First-principles data

With GGA-PBEsol, we obtain for Co3Ga (Pm-3m) (-2% equibiaxial strain in (001)) a V/N of 10.9 Å³ per atom. When unstrained Bi (R-3m) is measured, the volume is 35.38 Å³/atom (diffraction). Calculations on rhombohedral Bi (R-3m) (-2% biaxial strain in the (10-10) plane) with WC (remark: doubtful: this method may have relaxed the cell to another structure than the given one) yield a V/N of 34.6 Å³ per atom. Calculations on VWZn (P3m1) (-2% biaxial strain in the (11-20) plane) with SevenNet-0 (machine-learned potential) yield a V/N of 14.4 Å³ per atom. With GGA-PBEsol, we obtain for Sr2IrInO6 (C2/m) a V/N of 13.1 Å³ per atom.